Compound & Space group & Case & Theory & Theoretical energy gap [eV] & measured \\
\hline
CaAl2Si2-type BaCd₂As₂ & #164 & - & HSE06@PBE & 0.95 & band gap = 0.73 eV (powder, photoluminescence) \\
wurtzite ZnS & P63mc & -3% uniaxial strain along [0001] & DFT (PBE) & 2.14 & unstrained ZnS (2H, P63mc): band gap = 3.91 eV (2 K, gap at Gamma) \\
cubic LiZnP (lithium zinc phosphide) & #216 & at 8 gigapascals & HSE06 hybrid DFT & 1.77 & LiZnP (F-43m) at ambient pressure: band gap = 2.04 eV (optical measurement at room temperature) \\
hexagonal BaAuAs & #194 & - & HSE06 hybrid DFT & 0.00 & - \\
B2 cobalt aluminide & - & - & DFT (PBEsol) & 0.00 & band gap = 0 eV (metallic, no gap) \\
Sc2InN3 & I4/mmm & - & LAK & 1.14 & - \\
Ti & Fm-3m & - & optB86b-vdW & 0.00 & Ti (hexagonal): band gap = 0 eV (a metal, no gap) \\
HfNiGe & F-43m & - & DFT (PBEsol) & 0.59 & - \\
tetragonal AlGaN₂ & #115 & - & HSE06@PBE & 4.06 & - \\
fluorite-type AuIn₂ & - & - & PBE+D3 & 0.00 & band gap = 0 eV (a metal, no gap) \\
HInO2 & Pmn21 & - & GW (G0W0@PBE) & 3.55 & optical gap = 3.7 eV (at an unstated temperature, by diffuse reflectance, on a powder) \\
trigonal HgCdS₂ & #156 & - & HSE06@PBE & 1.15 & - \\
fcc calcium & #225 & - & revPBE & 0.00 & band gap = 0 eV (a metal, no gap) \\
A15 V₃Pt & - & - & r2SCAN+rVV10 & 0.00 & band gap = 0 eV (a metal, no gap) \\
rock-salt titanium monocarbide & - & shear strain of +3.38% between the [110] and [001] directions & DFT (PBEsol) & 0.00 & - \\
zinc-blende boron phosphide & - & under uniaxial strain of -1.5% in the [110] direction & GFN1-xTB (tight binding) & 1.94 & unstrained BP (zinc blende, F-43m): band gap = 2.0 eV \\
MgZnO2 & R-3m & -0.75% biaxial strain in the (11-20) plane & DFT (PBEsol) & 2.59 & Mg0.5Zn0.5O (alloy): band gap = 4.5 eV (film) \\
LiF & Fm-3m & - & HSE06@PBE & 11.36 & band gap = 13.7 eV (single crystal, optical absorption) \\
cubic perovskite RbMgF3 & Pm-3m & - & WC & 7.11 & - \\
L12 lanthanum tristannide & #221 & - & DFT (PBEsol) & 0.00 & band gap = 0 eV (a metal, no gap) \\
tetragonal TiTa₂Ru₃ & #123 & - & DFT (PBE) & 0.00 & - \\
CaO (calcia) & - & - & DFT-LDA & 3.47 & band gap = 7.0 eV \\
rock-salt YSb & Fm-3m & - & MS2 & 0.00 & - \\
rhombohedral antimony & #166 & +2% biaxial strain in (0001), no Poisson relaxation & DFT (PBE) & 0.00 & unstrained Sb (amorphous): band gap = 0.1 eV \\